tetragonal barium peroxide; DFT-LDA; average high-frequency dielectric constant 3.629; direction-averaged n(0) 1.905; refractive index difference n_e − n_o 0.058; vs measured: refractive index 1.85 (at 589 nm, greatest principal value)
Li4TiSnO6 (space group C2/m, no. 12); r2SCAN meta-GGA; average high-frequency dielectric constant 3.935; direction-averaged n(0) 1.984
K2Na2ZrSe4 (space group C2/m, no. 12); DFT (PBEsol) (remark: doubtful); average high-frequency dielectric constant 5.860; direction-averaged n(0) 2.421
RbAsCl3F (space group P1, no. 1); DFT (PBEsol); average high-frequency dielectric constant 2.750; direction-averaged n(0) 1.658
ZnTiF6 (space group Fm-3m); DFT-LDA; average high-frequency dielectric constant 2.530; direction-averaged n(0) 1.591; refractive index difference n_e − n_o 0.000
Li2InAlSe2S2 (space group C2, no. 5); EV93; average high-frequency dielectric constant 4.605; direction-averaged n(0) 2.146
MgCuAgSiSe4 (space group I-4, no. 82); DFT (PBEsol) (remark: doubtful); average high-frequency dielectric constant 8.349; direction-averaged n(0) 2.889
Rh2O3(II)-type indium(III) oxide; GAM; average high-frequency dielectric constant 4.876; direction-averaged n(0) 2.208; vs measured: In2O3 (Ia-3): electronic permittivity 4.5, refractive index 2.043 (single crystal, at 800 nm)
La2LuAlO6 (space group R-3, no. 148); DFT (PBEsol); average high-frequency dielectric constant 4.852; direction-averaged n(0) 2.203; refractive index difference n_e − n_o -0.098
NaBeAs (space group P-6m2, no. 187); DFT (PBEsol) (remark: doubtful); average high-frequency dielectric constant 7.767; c-axis κ_lat at room temperature 2.507 W/m·K; direction-averaged n(0) 2.787
PbSnSSe (space group Cm, no. 8); r2SCAN meta-GGA (remark: doubtful); average high-frequency dielectric constant 12.10; direction-averaged n(0) 3.478
SnHgS2 (space group R3m, no. 160); DFT (PBEsol) (remark: doubtful); average high-frequency dielectric constant 12.21; direction-averaged n(0) 3.494
Na2CdSnSe4 (space group I-4, no. 82), on the lattice of Na2CdSnS4; DFT (PBEsol); average high-frequency dielectric constant 5.662; direction-averaged n(0) 2.380; refractive index difference n_e − n_o 0.046
BaSrBiSbO6 (space group Cm, no. 8); r2SCAN+D4; average high-frequency dielectric constant 4.761; direction-averaged n(0) 2.182
chalcopyrite magnesium silicon phosphide (space group I-42d, no. 122), -2% uniaxial strain along [110]; r2SCAN+D3(BJ); average high-frequency dielectric constant 7.710; direction-averaged n(0) 2.777; vs measured: unstrained MgSiP2 (I-42d): electronic permittivity 7.622 (single crystal, along c, ellipsometry)
Ag2SbAlSe4 (space group I-4); DFT (PBEsol) (remark: doubtful); average high-frequency dielectric constant 10.14; direction-averaged n(0) 3.185
CsRbAs2F8 (space group C2, no. 5); DFT (PBEsol); average high-frequency dielectric constant 2.212; direction-averaged n(0) 1.487
PbCd2S3 (space group Imm2); DFT (PBEsol); average high-frequency dielectric constant 6.580; direction-averaged n(0) 2.565
Fr2LuInI6 (space group Fm-3m); r2SCAN meta-GGA; average high-frequency dielectric constant 3.914; direction-averaged n(0) 1.978; refractive index difference n_e − n_o 0.000
Ca5MgSe6 (space group Cm, no. 8); DFT (PBEsol); average high-frequency dielectric constant 4.121; direction-averaged n(0) 2.030
Ba3W2O9 (space group R-3m, no. 166); r2SCAN meta-GGA; average high-frequency dielectric constant 4.491; direction-averaged n(0) 2.119; refractive index difference n_e − n_o -0.133
K2TeSOF4 (space group Cm); r2SCAN+D4; average high-frequency dielectric constant 2.331; direction-averaged n(0) 1.527
BaSrScSbO6 (space group F-43m); DFT-LDA; average high-frequency dielectric constant 4.374; direction-averaged n(0) 2.091; refractive index difference n_e − n_o 0.000
Ag3NbSeTe3 (space group R3m), on the lattice of K3NbSeTe3; r2SCAN+D3(BJ) (remark: doubtful); average high-frequency dielectric constant 6.824; direction-averaged n(0) 2.612